Computed values

Q: What does PBE give for full-Heusler TiCo₂Sn?
A: The mean Fermi velocity ⟨vF⟩ is 3.309 10⁵ m/s and the largest single-site spin moment (m_max) is 1.042 Bohr magnetons.
In experiments on it, the ordered moment is 1.03 μB (for Co, Moment per Co).

Q: What does PBEsol give for hexagonal Na3Sb [P63/mmc] (-1.5% biaxial strain in the (0001) plane)?
A: The frequency of the lowest Γ-point optical mode (negative values denote imaginary frequencies) is 45.63 1/cm.

Q: What does PBE give for cubic manganese(II) selenide [F-43m, cubic] (spin-unpolarized) (remark: doubtful)?
A: The N(E) within ~0.4 eV of EF is 1.205 states/eV per atom.

Q: What does r2SCAN give for orthorhombic lead zirconate titanate 50/50 [Imm2, orthorhombic] (shear strain of +2.25% between the [001] and [010] directions)?
A: The average nearest-neighbor distance ⟨dNN⟩ is 2.049 Å, the shortest O–neighbor distance in the first coordination shell is 1.885 Å and the longest O–X distance (X = first-shell neighbor) is 2.150 Å.

Task: estimate the LDA result for PtSb [F-43m] (remark: doubtful: it includes the strain energy of another functional's geometry).
Answer: E − E(P63/mmc) 410.8 meV per atom

Task: estimate the LDA result for orthorhombic silicon dioxide [C222₁, orthorhombic] (uniaxial [001] strain of +3%).
Answer: calculated Eg^dir 6.388 eV
In the lab, unstrained SiO2 (P42/mnm) shows an optical gap of 8.75 eV (single crystal, 290 K, optical absorption threshold).

Task: estimate the SevenNet-0+D3(BJ) (machine-learned potential) result for beta-gallia.
Answer: mean atomic volume 10.8 Å3/atom
In the lab, it shows a volume of 10.44 Å³/atom (273 K, diffraction).

Task: estimate the LDA result for hexagonal Mg₂PCl [P-6m2, hexagonal].
Answer: mean atomic volume 21.7 Å3/atom

Task: estimate the SevenNet-l3i5 (machine-learned potential) result for VHfCN [R3m] (-1.5% biaxial strain in the (0001) plane).
Answer: mean atomic volume 10.3 Å3/atom

Q: What does HSE06 give for GaSe [P63/mmc] (on the lattice of GaS)?
A: The calculated bandgap is 1.52 eV.
Measurements on unstrained GaSe (P63/mmc) find a band gap of 2.0 eV.

Q: What does TPSS give for cubic strontium zirconium oxide (+3% (111) biaxial strain, out-of-plane dimension fixed)?
A: The calculated bandgap is 3.13 eV.

Q: What does MACE-MPA-0 (machine-learned potential) give for rhombohedral lead hafnium titanium oxide (Pb₂HfTiO₆) [R3m, rhombohedral]?
A: The frequency of the lowest Γ-point optical mode (negative values denote imaginary frequencies) is -30.85 1/cm.

Q: What does PBEsol give for a two-dimensional structure of HfPtS₂Te₂?
A: The N(E) within ~0.2 eV of EF is 0.306 states/eV per atom.

Q: What does r2SCAN give for rhombohedral scandium indium gallium oxide (Sc₂InGaO₆) [R3, rhombohedral]?
A: The me* is 0.39 m_0.

Task: estimate the r2SCAN result for monoclinic CdSbS₂Br [C2/m, monoclinic] (uniaxial [100] strain of +3%).
Answer: static εr 35.0

Q: What does PBE give for trigonal Pd-Au-Cu-Sn compound PdAu₆Cu₂Sn₃ [P-3m1, trigonal] (under an applied pressure of 6 GPa)?
A: The N(E) within ~0.4 eV of EF is 0.272 states/eV per atom.